First-principles data

Q: What does PBE give for a 2D form of AlGaIn2Se6 (in-plane εxx = εyy = +6%)?
A: The electron band mass is 0.36 m_0.

Task: estimate the rVV10 result for tetragonal Pb2OTe [P-4m2, #115].
Answer: theoretical density 8.408 g cm⁻³, nearest-neighbor distance averaged over all atoms 2.953 Å, lattice parameter a 5.101 Å, unit-cell parameter c 4.236 Å and average distance from the Te site to its 4 nearest neighbors 2.953 Å

Q: What does PBEsol give for tetragonal Sn2SrPbO6 [P4/mmm, #123]?
A: The electron band mass is 0.19 m_0.

Task: estimate the rigid-ion Morse (force field) result for monoclinic SnGeSi2O8 [P2/m, #10] (-2.4% biaxial strain parallel to (001)).
Answer: cell volume per atom 9.2 Å³/atom

Task: estimate the PBE result for monoclinic In2Cd3GeO8 [Cm, #8] (+0.75% biaxial strain parallel to (001)).
Answer: cell volume per atom 14.1 Å³/atom

Q: What does PBEsol give for rhombohedral Al3Ga2P2As3 [R3m, #160] (+3% [1-100] uniaxial strain)?
A: The lattice parameter a is 4.032 Å, the unit-cell parameter c is 48.10 Å, the theoretical density is 3.805 g cm⁻³, the nearest-neighbor distance averaged over all atoms is 2.410 Å, the smallest first-neighbour distance of arsenic is 2.440 Å and the longest As bond length in the first coordination shell is 2.465 Å.

In the lab, unstrained La2Sb (I4/mmm) shows a band gap of 0 eV (a metal, no gap).
Q: What does LDA give for tetragonal La2Sb [I4/mmm, #139] (+1.6% biaxial strain parallel to (001))?
A: The calculated Eg is 0.00 eV.

Experiment gives Pt2Si (I4/mmm) a = 3.93, c = 5.92 Å (ZrH2 type) and a density of 16.268 g/cm³ (X-ray).
Q: What does PBE give for tetragonal diplatinum silicide?
A: The lattice parameter a is 3.969 Å, the unit-cell parameter c is 6.019 Å, the theoretical density is 14.65 g cm⁻³, the nearest-neighbor distance averaged over all atoms is 2.491 Å, the smallest first-neighbour distance of silicon is 2.491 Å and the longest Si bond length in the first coordination shell is 2.491 Å.